DFT results

With r2SCAN meta-GGA, we obtain for Sn2Si4C5Ge (No. 8) a formation energy per atom of 0.36 eV atom⁻¹.
Calculations on Ti2PbBiO6 (No. 146) with r2SCAN meta-GGA (remark: doubtful: it includes the strain energy of another functional's geometry) yield a formation energy per atom of -2.35 eV atom⁻¹.
With PET-MAD-S 1.6+D3(BJ) (machine-learned potential), we obtain for a two-dimensional structure of In2TeSe (No. 8) (1 layer thick) a formation energy per atom of -0.49 eV atom⁻¹.
Calculations on orthorhombic Co2P with PET-OMat-S (machine-learned potential) yield a formation energy per atom of -0.53 eV atom⁻¹. When it is measured, the formation enthalpy is -45 kcal/mol (298 K).
Calculations on Mg4Se3S (No. 221) with PET-OMat-S (machine-learned potential) yield a formation energy per atom of -1.27 eV atom⁻¹.
With DFT-LDA, we obtain for In2GaAl3As6 (Cm) (remark: doubtful: it includes the strain energy of another functional's geometry) a formation energy per atom of -0.34 eV atom⁻¹.
With r²SCAN+D4, we obtain for Ga4TeSeS2 (No. 156) a formation energy per atom of -0.63 eV atom⁻¹.
Calculations on C2As2Te (No. 164) with PBE+D3(BJ) yield a formation energy per atom of 0.81 eV atom⁻¹.
With MACE-MPA-0 (machine-learned potential), we obtain for LuGaO3 (C2/m) a formation energy per atom of -2.95 eV atom⁻¹.
Calculations on MoCr2Ge6 (No. 21) with MACE-MPA-0 (machine-learned potential) yield a formation energy per atom of 0.01 eV atom⁻¹.
Calculations on KCoMnAs2 (No. 119) with DFT (PBEsol) yield a formation energy per atom of -0.37 eV atom⁻¹.
Calculations on KNaTaNbO6 (No. 160) with optB86b-vdW (remark: doubtful: it includes the strain energy of another functional's geometry) yield a formation energy per atom of -2.74 eV atom⁻¹.
With r²SCAN+D3(BJ)-ATM, we obtain for a sheet of NbWS2Se2 (Cm) (1 layer) (remark: doubtful: it includes the strain energy of another functional's geometry) a formation energy per atom of -0.88 eV atom⁻¹.
With DFT (PBE), we obtain for Mg4Sn3SiN8 (No. 160) a formation energy per atom of -0.33 eV atom⁻¹.
Calculations on beta-PtI2 with DFT (PBEsol) yield a formation energy per atom of -0.35 eV atom⁻¹. As measured, PtI2 (phase not stated) has a formation enthalpy of -16.7 kJ/mol (298 K).
With PET-MAD-S 1.6 (machine-learned potential), we obtain for WMo3N4 (No. 164) a formation energy per atom of -0.44 eV atom⁻¹.
With DFT-LDA, we obtain for BaC2N2S2 (C2/c) (remark: doubtful: it includes the strain energy of another functional's geometry) a formation energy per atom of -0.53 eV atom⁻¹.
With PET-OMAD-S+D3(BJ) (machine-learned potential), we obtain for a two-dimensional structure of MgCdCl2Br2 (No. 8) (1 layer thick) a formation energy per atom of -1.43 eV atom⁻¹.
Calculations on B4 MgO with MACE-MPA-0 (machine-learned potential) yield a formation energy per atom of -2.76 eV atom⁻¹. In experiments on MgO (periclase, Fm-3m), the formation enthalpy is -601.5 kJ/mol, or -3.117 eV/atom (298 K, assessed for consistency with phase equilibria).
Calculations on sinoite (Si2N2O) with DFT (PBEsol) (remark: doubtful: it includes the strain energy of another functional's geometry) yield a formation energy per atom of -1.66 eV atom⁻¹. Experiment gives it a formation enthalpy of -888 kJ/mol (powder, 298.15 K, Knudsen-cell mass spectrometry).
With PET-OMat-S (machine-learned potential), we obtain for Pd2GeSi (No. 31) a formation energy per atom of -0.48 eV atom⁻¹.
Calculations on a two-dimensional structure of Sb2Te3 (No. 166) (1 layer thick) with PET-MAD-S 1.6+D3(BJ) (machine-learned potential) yield a formation energy per atom of -0.09 eV atom⁻¹.
With PET-OMat-S+D3(BJ) (machine-learned potential), we obtain for a sheet of Mg2ZnCl6 (C2/m) (1 layer) a formation energy per atom of -1.83 eV atom⁻¹.
With DFT (PBE), we obtain for β-Ga2O3 (remark: doubtful: it includes the strain energy of another functional's geometry) a formation energy per atom of -1.76 eV atom⁻¹. Experiment gives it a formation enthalpy of -1089.1 kJ/mol (β, monoclinic).
Calculations on Sc3Al2N5 (Immm) with PET-OMat-S (machine-learned potential) yield a formation energy per atom of -1.61 eV atom⁻¹.
With PET-MAD-S 1.6 (machine-learned potential), we obtain for HfNb2CN2 (No. 164) a formation energy per atom of -1.33 eV atom⁻¹.
With DFT-LDA, we obtain for FeB-type HfSi (remark: doubtful: it includes the strain energy of another functional's geometry) a formation energy per atom of -0.92 eV atom⁻¹. Experimentally, HfSi (Pnma) has a formation enthalpy of -34 kcal/mol (298 K, listed as formation energy).
With PBE+D3(BJ), we obtain for InTe (No. 194) a formation energy per atom of -0.26 eV atom⁻¹. In the lab, InTe (I4/mcm) shows a formation enthalpy of -17.2 kcal/mol (298 K).
With PET-OMAD-S+D3(BJ) (machine-learned potential), we obtain for BiSbTe3 (No. 12) a formation energy per atom of -0.17 eV atom⁻¹.
With DFT (PBEsol), we obtain for Sr2S3 (No. 109) a formation energy per atom of -1.66 eV atom⁻¹.
With DFT-LDA, we obtain for HfZrSi2Se2 (No. 74) (remark: doubtful: it includes the strain energy of another functional's geometry) a formation energy per atom of -1.15 eV atom⁻¹.
With DFT (PBEsol), we obtain for Ti2NbN3 (No. 139) a formation energy per atom of -1.71 eV atom⁻¹.